When Hf₄Mo₃Mn₅ intermetallic in P-6m2 is calculated with DFT (PBEsol), the atomic volume is 15.1 Å3/atom.
We ran r2SCAN meta-GGA on the barium iron gallium oxide BaFeGaO₄ in Cmc2₁ and found that its atomic volume is 15.4 Å3/atom.
When KBa₅Hf₄OsTcO₁₈ in P2/m is calculated with r2SCAN meta-GGA, the atomic volume is 13.9 Å3/atom.
We ran r2SCAN+U on the cesium iron titanium fluoride CsFe₃Ti₃F₂₂ in P1 and found that its atomic volume is 17.2 Å3/atom.
We ran HSE06 hybrid DFT on Ag₂TeO₃ in P2₁/c and found that its atomic volume is 16.1 Å3/atom. In the lab, it shows a volume of 15.13 Å³/atom (diffraction).
We ran r2SCAN+U on the niobium vanadium oxide NbV₂O₆ in C2/m and found that its atomic volume is 12.4 Å3/atom.
We ran r2SCAN meta-GGA on FeAgAl2 in P4/nmm and found that its atomic volume is 13.8 Å3/atom.
We ran r2SCAN meta-GGA on the cobalt aluminum germanide CoAl₂Ge in C2/m (no spin) and found that its atomic volume is 14.6 Å3/atom.
When the lutetium copper oxide LuCuO₃ in Pna2₁ is calculated with r2SCAN+U, the atomic volume is 11.9 Å3/atom.
We ran r2SCAN meta-GGA on KSbO3 in Fd-3m and found that its atomic volume is 14.5 Å3/atom. As measured, KSbO3 (R-3) has a volume of 15.11 Å³/atom (diffraction).
When the molybdenum manganese arsenide MoMn₃As₃ in C2/m is calculated with r2SCAN+rVV10, the atomic volume is 16.3 Å3/atom.
We ran r2SCAN meta-GGA on the cerium europium erbium nitride Ce₃EuErN₅ in C2/m and found that its atomic volume is 15.9 Å3/atom.